{"formula": "ordered CsMg0.5Cd0.5As0.75P0.25", "sg": "Fmm2, No. 42", "xc": "PET-MAD-S 1.6 (machine-learned potential)", "lowest Γ-point phonon frequency excluding acoustic modes (imaginary reported as negative) [cm⁻¹]": 55.82}
{"formula": "WSSe", "sg": "P-6m2, No. 187", "case": "+2.4% shear strain between [1-100] and [0001]", "xc": "GFN1-xTB (tight binding)", "remark": "doubtful: it relaxed to a cell whose proportions differ from the given one's by over 8%", "lowest Γ-point phonon frequency excluding acoustic modes (imaginary reported as negative) [cm⁻¹]": 22.44}
{"formula": "ZnCuRu2", "sg": "P4mm, No. 99", "xc": "PET-MAD-S 1.6 (machine-learned potential)", "lowest Γ-point phonon frequency excluding acoustic modes (imaginary reported as negative) [cm⁻¹]": 132.6}
{"formula": "chalcopyrite AgGaS2", "sg": "I-42d", "case": "+1.5% uniaxial strain along [001]", "xc": "N12", "lowest Γ-point phonon frequency excluding acoustic modes (imaginary reported as negative) [cm⁻¹]": 43.65, "average high-frequency dielectric constant": 6.370, "static refractive index n(0) averaged over directions": 2.524, "observed": "unstrained AgGaS2 (I-42d): electronic permittivity = 5.7 (optical reflectivity); unstrained AgGaS2 (chalcopyrite, I-42d): refractive index = 2.4"}